HfV2C2Si (P3m1) by MACE-MPA-0 (machine-learned potential) (remark: without LO-TO splitting) -> ω_max(Γ) 579 cm^-1
VNb₂TaO₁₀ (Pm) by r2SCAN meta-GGA -> hole effective mass mh* harmonically averaged over directions 2.567 mₑ
auricupride (AuCu₃) by DFT-LDA -> formation energy -0.04 eV/atom; vs observed: formation enthalpy = -26.8 kJ/mol (L12)
Mg₃PAs (Cmme) by MACE-MPA-0 (machine-learned potential) -> V/N 22.9 Å³ per atom
zincblende vanadium mononitride by PET-OMAD-S (machine-learned potential) -> V/N 10.5 Å³ per atom; vs observed: VN (Fm-3m): volume = 8.82 Å³/atom (293 K, diffraction)
rutile-type silicon dioxide, ε_[110] = +1.2%, uniaxial by DFT (PBE) (remark: without LO-TO splitting) -> ω_max(Γ) 894 cm^-1; vs observed: unstrained SiO2 (P42/mnm): highest zone-centre phonon = 966.2 cm⁻¹ (Raman)
TlZr₃ (Pm-3n) by SevenNet-0 (machine-learned potential) -> bulk modulus B0 92 GPa
Al3As2Sb (P3m1), +0.5% biaxial strain in the (0001) plane by r2SCAN meta-GGA -> V/N 25.2 Å³ per atom
TaNbRh6 (P4/mmm) by PET-OMat-S (machine-learned potential) -> lowest Γ-point phonon frequency excluding acoustic modes (imaginary reported as negative) 116.9 cm^-1
ordered GeSe₀.₅Te₀.₅, isolated sheet, εyy = +2%, other strain components zero, y in-plane and ⊥ shortest lattice vector by r2SCAN+rVV10 -> electron affinity (EA) 3.63 eV
Li₂GeTeO₆ (R3), -0.5% biaxial strain parallel to (11-20) by HSE06@PBE -> computed bandgap energy 3.20 eV; vs observed: unstrained Li2GeTeO6 (R3): band gap = 4.65 eV (powder, diffuse reflectance)
Nb₄TiHf₂N₇ (Imm2) by MS2 -> electronic density of states near the Fermi level (within about 0.4 eV) 0.406 states/eV per atom
ordered W₀.₂₅Mo₀.₇₅Te₂ (P-6m2), ε_[11-20] = -3%, uniaxial by optB86b-vdW -> E_strained − E_unstrained 9.477 meV atom⁻¹, axial stress under uniaxial loading (tensile positive) -4.127 GPa
CdPtC₂ (P4/nmm) by DFT (PBE) (remark: doubtful) -> electronic density of states near the Fermi level (within about 0.2 eV) 0.059 states/eV per atom
BiGaFe₆ (P-6m2), ferromagnetic order by DFT (PBEsol) -> electronic density of states near the Fermi level (within about 0.2 eV) 0.685 states/eV per atom, spin polarization ratio near the Fermi energy -3.89 %, largest atomic spin magnetic moment 2.261 Bohr magnetons
NiLa₂S₄ (I4/mmm), ε_[001] = -1%, uniaxial by DFT (PBE) -> lattice parameter a 4.708 angstrom, length of lattice vector c 14.58 angstrom, crystal density 4.776 g/cc, average nearest-neighbor distance ⟨dNN⟩ 2.624 angstrom, shortest Ni–X distance (X in the first shell) 2.354 angstrom, distance from Ni to its farthest first-shell neighbor 2.354 angstrom